{"compound": "Nb4Al2BC", "space_group": "#149", "method": "MACE-MPA-0 (machine-learned potential)", "elastic constant C44 [GPa]": 102.0, "Poisson's ratio (Hill average)": 0.268, "longitudinal speed of sound in a polycrystal [km/s]": 6.473, "transverse speed of sound in a polycrystal [km/s]": 3.646, "elastic Debye temperature [K]": 488.8}
{"compound": "Sc4SiGeO10", "space_group": "I-4m2", "system": "+3% shear strain between [110] and [001]", "method": "HSE", "mean distance to the nearest neighbour [Å]": 1.840, "shortest distance from Si to its first shell of neighbours [Å]": 1.640, "longest distance from Si to its first shell of neighbours [Å]": 1.645}
{"compound": "Ag2SiO3", "space_group": "#19", "system": "+1.6% uniaxial strain parallel to [010]", "method": "MACE-MPA-0+D3(BJ) (machine-learned potential)", "volume [Å³ per atom]": 14, "experimental value": "unstrained Ag2SiO3 (P212121): volume 13.35 Å³/atom (diffraction)"}
{"compound": "HfIr5Al4", "space_group": "P4/mmm", "method": "DFT-LDA", "remark": "doubtful: it includes the strain energy of another functional's geometry", "energy of formation [eV per atom]": -0.9}
{"compound": "ScInPbI6", "space_group": "#149", "method": "SevenNet-l3i5 (machine-learned potential)", "remark": "without LO-TO splitting", "top optical phonon [cm⁻¹]": 178}
{"compound": "InGaAl2BSb5", "space_group": "#8", "method": "r²SCAN", "computed band gap [eV]": 0.3}
{"compound": "Cu4ZnCdSn2S8", "space_group": "#5", "system": "-1% isotropic strain within the (001) plane", "method": "HSE", "longest distance from Sn to its first shell of neighbours [Å]": 2.425, "strain normal to the (001) plane [%]": 0.798}
{"compound": "C2H4O2SSe", "space_group": "Pc", "system": "at 4.5 GPa", "method": "rev-vdW-DF2", "mean electron mass [electron masses]": 0.85}
{"compound": "tetragonal BiOBr", "system": "-1.5% isotropic strain within the (001) plane", "method": "MN15", "computed band gap [eV]": 4.9, "experimental value": "unstrained BiOBr (matlockite (PbFCl type), P4/nmm): band gap 2.8 eV (approximate)"}
{"compound": "TiCu2Al", "space_group": "#123", "system": "P4/mmm-ordered, unlike-pair fraction 33%", "method": "PBEsol+DMFT", "computed band gap [eV]": 0.0}
{"compound": "SnS3", "space_group": "#129", "method": "MS2", "volume [Å³ per atom]": 22}
{"compound": "ordered SrZn1.5Cd2.5", "space_group": "#115", "method": "r²SCAN", "energy of formation [eV per atom]": -0.3}
{"compound": "BeMgGe2P4", "space_group": "#82", "system": "in the BeCdGe2P4 lattice", "method": "HSE", "computed band gap [eV]": 2.0}
{"compound": "LaPtPd2Ga2", "space_group": "#65", "system": "-2.4% isotropic strain within the (010) plane", "method": "mBEEF", "density of states within about 0.2 eV of the Fermi level [states/eV per atom]": 0.459}
{"compound": "MgTaRuCu", "space_group": "#216", "method": "MACE-MPA-0 (machine-learned potential)", "volume [Å³ per atom]": 15}
{"compound": "Zn2SiS4", "space_group": "#122", "method": "SevenNet-0 (machine-learned potential)", "bulk modulus [GPa]": 40}
{"compound": "ZrTi2MoZn2", "space_group": "#65", "method": "GGA-PBEsol", "computed band gap [eV]": 0.0}
{"compound": "UPt4B", "space_group": "#191", "system": "+1% isotropic strain within the (11-20) plane", "method": "DFT-LDA", "volume [Å³ per atom]": 16}
{"compound": "BaCuZn2", "space_group": "#63", "system": "+2% isotropic strain within the (100) plane", "method": "GGA-PBEsol", "remark": "doubtful: the average over energy may be far from the value at the Fermi level itself, and can even change the other way", "density of states within about 0.2 eV of the Fermi level [states/eV per atom]": 0.468}
{"compound": "Ti8V", "space_group": "#139", "method": "MACE-MPA-0 (machine-learned potential)", "energy of formation [eV per atom]": 0.1}
{"compound": "Mn3CoRuGe3", "space_group": "P6322", "method": "r²SCAN", "net moment [μB per atom]": 1.4}
{"compound": "Fe3N2", "space_group": "I4/mmm", "system": "spins alternating (100) planes", "method": "r²SCAN", "volume [Å³ per atom]": 10}
{"compound": "CrInAl2", "space_group": "#139", "method": "vdW-DF-cx", "density of states within about 0.4 eV of the Fermi level [states/eV per atom]": 0.397, "largest spin moment on one atom [μB]": 2.069}
{"compound": "C10H10Cl2CdN6O2", "space_group": "P-1", "system": "at 2 GPa", "method": "HSE12s", "computed smallest direct gap [eV]": 3.780}
{"compound": "GdInSe2", "space_group": "#166", "method": "PBEsol+SOC", "largest spin moment on one atom [μB]": 6.724, "largest orbital moment on one atom, in size [μB]": 0.067}
{"compound": "In2AsB2P5", "space_group": "#119", "method": "HSE", "remark": "doubtful: it includes the strain energy of another functional's geometry", "energy of formation [eV per atom]": 0.2}
{"compound": "MnCo2Ir2ZnGa2", "space_group": "#99", "method": "MACE-MPA-0 (machine-learned potential)", "energy of formation [eV per atom]": -0.3}
{"compound": "ZrVFe2Ir2Ga2", "space_group": "#115", "method": "MACE-MPA-0 (machine-learned potential)", "shear modulus (Hill average) [GPa]": 56.90, "Young's modulus (Hill average) [GPa]": 154.3, "elastic constant C11 [GPa]": 272.6, "elastic constant C12 [GPa]": 110.4, "elastic constant C13 [GPa]": 165.9, "elastic constant C33 [GPa]": 184.8}
{"compound": "HfGe", "space_group": "#62", "method": "PET-OMat-S (machine-learned potential)", "volume [Å³ per atom]": 19}
{"compound": "LaMo2Si2C", "space_group": "#123", "method": "GGA-PBEsol", "density of states within about 0.2 eV of the Fermi level [states/eV per atom]": 0.487}
{"compound": "Zr6MnSn2", "space_group": "#189", "system": "at 2 GPa", "method": "HSE", "density of states within about 0.2 eV of the Fermi level [states/eV per atom]": 0.819}
{"compound": "Nb3Mo2Ru", "space_group": "#65", "method": "r²SCAN", "lattice constant a [Å]": 4.519, "lattice constant b [Å]": 13.59, "lattice constant c [Å]": 6.401, "density [g/cm³]": 9.660, "mean distance to the nearest neighbour [Å]": 2.762, "shortest distance from Ru to its first shell of neighbours [Å]": 2.764}